{"compound": "LiScS2", "space_group": "#156", "method": "vdW-DF-cx", "calculated minimum vertical band gap [eV]": 1.365}
{"compound": "Lu2CoGa3", "space_group": "#194", "observed": "a = 8.659, c = 6.823 Å (diffraction)", "method": "GGA-PBE", "cell parameter a [angstrom]": 8.651, "lattice parameter c [angstrom]": 6.827}
{"compound": "Ge6SiC5", "space_group": "#8", "system": "pressure: 8 GPa", "method": "GGA-PBEsol", "D(E) averaged from about 0.4 eV below to about 0.4 eV above EF [states/eV per atom]": 0.192}
{"compound": "NaLaScNbO6", "space_group": "C2/m", "system": "+1% uniaxial strain along [100]", "method": "r²SCAN", "remark": "doubtful", "conduction-band effective mass [m0]": 0.89}
{"compound": "Pb2SrIrO6", "space_group": "#225", "system": "pressure: 6 GPa", "method": "GGA-PBEsol", "cell parameter a [angstrom]": 8.284, "crystal density [g cm⁻³]": 9.233, "mean nearest-neighbour (NN) spacing [angstrom]": 2.123, "shortest Sr–neighbor distance in the first coordination shell [angstrom]": 2.272, "longest Sr–neighbour distance in the first coordination sphere [angstrom]": 2.272, "relative volume change [%]": -4.385}
{"compound": "GaAlO3", "space_group": "R-3", "system": "-0.75% biaxial strain in the (0001) plane", "method": "GGA-PBE", "cell parameter a [angstrom]": 4.895, "lattice parameter c [angstrom]": 13.47, "crystal density [g cm⁻³]": 5.158, "mean nearest-neighbour (NN) spacing [angstrom]": 1.891, "shortest O–neighbor distance in the first coordination shell [angstrom]": 1.881, "longest O–neighbour distance in the first coordination sphere [angstrom]": 2.125}
{"compound": "tetragonal bismuth oxychloride", "space_group": "#129", "system": "+1% uniaxial strain parallel to [001]", "observed": "unstrained BiOCl (P4/nmm): volume = 18.49 Å³/atom (293 K, diffraction)", "method": "r²SCAN+D4", "volume per atom [Å^3/atom]": 18.8}
{"compound": "AlB4As5", "space_group": "R3m", "method": "GGA-PBE", "remark": "doubtful", "D(E) averaged from about 0.2 eV below to about 0.2 eV above EF [states/eV per atom]": 0.089}
{"compound": "HfVO4", "space_group": "#7", "system": "in the HfWO4 lattice", "method": "GGA-PBEsol", "mean nearest-neighbour (NN) spacing [angstrom]": 1.919, "avg. NN distance at the V site (7 neighbors) [angstrom]": 2.088}
{"compound": "RuNi2Ge", "space_group": "Fm-3m", "method": "PBE+rVV10L", "D(E) averaged from about 0.2 eV below to about 0.2 eV above EF [states/eV per atom]": 1.321, "average Fermi velocity [10⁵ m/s]": 1.683}
{"compound": "Pt2Si", "space_group": "P63/mmc", "observed": "Pt2Si (I4/mmm): formation enthalpy = -190 kJ/mol (298.15 K, calorimetry)", "method": "r²SCAN", "remark": "doubtful: it includes the strain energy of another functional's geometry", "enthalpy of formation [eV atom⁻¹]": -0.43}
{"compound": "Bi2Se2Te", "system": "two-dimensional crystal, under an in-plane biaxial strain of -2%", "method": "LDA", "EA [eV]": 4.72}